RPBE run on Al2Mo3O12 (space group P21/c) finished: formation energy from the elements = -2.21 eV atom⁻¹
revPBE run on monoclinic KLuW2O8 finished: formation energy from the elements = -2.39 eV atom⁻¹
r2SCANh run on thorium silicide (ThSi2) (space group P6/mmm, no. 191) finished: formation energy from the elements = -0.64 eV atom⁻¹ [experiment: formation enthalpy -174.1 kJ/mol (hexagonal, 298 K)]
B3LYP run on FeB-type YPt finished: formation energy from the elements = -1.57 eV atom⁻¹ [experiment: formation enthalpy -208 kJ/mol, or -1.078 eV/atom (powder, direct synthesis calorimetry at 1473 K)]
hybrid DFT (HSE06) run on CaTaO2N (space group Pmc21, no. 26) finished: formation energy from the elements = -2.49 eV atom⁻¹
PET-MAD (a learned potential that was trained on r2SCAN), at its own relaxed structure and not DFT's run on rhombohedral B4C finished: formation energy from the elements = -0.06 eV atom⁻¹ [experiment: formation enthalpy -71.13 kJ/mol (298 K)]
RPA run on uranium nitride (UN) (space group Fm-3m, no. 225), r²SCAN-relaxed geometry finished: formation energy from the elements = -1.31 eV atom⁻¹ [experiment: formation enthalpy -70 kcal/mol (298 K)]
RPBE run on AuI (space group P42/ncm) (remark: it relaxed far from the starting structure) finished: formation energy from the elements = -0.18 eV atom⁻¹ [experiment: formation enthalpy 0.2 kcal/mol (298 K)]
HSEsol run on B20 CoSi (space group P213) finished: formation energy from the elements = -0.42 eV atom⁻¹ [experiment: formation enthalpy -24 kcal/mol (FeSi type)]
RPBE run on calcium indium niobium oxide (Ca2InNbO6) (space group P21/c, no. 14) finished: formation energy from the elements = -2.44 eV atom⁻¹
DFT (r2SCAN) run on Gd-Pd-Bi compound GdPdBi (space group F-43m, no. 216) finished: formation energy from the elements = -1.02 eV atom⁻¹
r2SCAN0 run on strontium bismuth oxide (SrBi2O6) (space group P-31m, no. 162) finished: formation energy from the elements = -1.40 eV atom⁻¹
HSE06+D3 run on lanthanum boride (LaB4) (space group P4/mbm, no. 127) finished: formation energy from the elements = -0.68 eV atom⁻¹
PBE+D3 run on orthorhombic PdGe finished: formation energy from the elements = -0.49 eV atom⁻¹
r2SCAN0 run on iridium oxide (IrO2) (space group P42/mnm, no. 136) finished: formation energy from the elements = -0.93 eV atom⁻¹ [experiment: formation enthalpy -249.4 kJ/mol (tetragonal, 298 K)]
optB86b-vdW run on η-AuSn4 (space group Ccce, no. 68) finished: formation energy from the elements = -0.09 eV atom⁻¹ [experiment: AuSn4 (Aea2): formation enthalpy -39.5 kJ/mol (by solution calorimetry)]
r2SCAN+rVV10, corrected for spin-orbit coupling run on β-tungsten oxide (W10O29) finished: formation energy from the elements = -2.31 eV atom⁻¹ [experiment: formation enthalpy -16200 kJ/mol for W20O58, or -2.15 eV/atom (monoclinic)]
RPBE run on HgIn2S4 thiospinel finished: formation energy from the elements = -0.37 eV atom⁻¹
rVV10 run on monoclinic CuF2 (space group P21/c, no. 14) finished: formation energy from the elements = -1.67 eV atom⁻¹ [experiment: formation enthalpy -542.7 kJ/mol, or -1.875 eV/atom (298 K)]
B3LYP run on Ca3Al2Si3O12 garnet finished: formation energy from the elements = -3.30 eV atom⁻¹ [experiment: formation enthalpy -6646 kJ/mol, or -3.4442 eV/atom (298 K)]
optB86b-vdW run on α-LiBO2 finished: formation energy from the elements = -2.50 eV atom⁻¹ [experiment: formation enthalpy -1032.2 kJ/mol (298.15 K)]
PET-OMat (a learned potential that was trained on PBE), at its own relaxed structure and not DFT's run on alpha-SnS (space group Pnma) finished: formation energy from the elements = -0.44 eV atom⁻¹ [experiment: formation enthalpy -105 kJ/mol]
DFT (r2SCAN) run on LiClO4 (space group Pnma, no. 62) finished: formation energy from the elements = -0.58 eV atom⁻¹ [experiment: formation enthalpy -380.7 kJ/mol (298 K)]
MACE-MPA-0 (a learned potential that was trained on PBE), at its own relaxed structure and not DFT's run on LaCu2 (space group P6/mmm) finished: formation energy from the elements = -0.23 eV atom⁻¹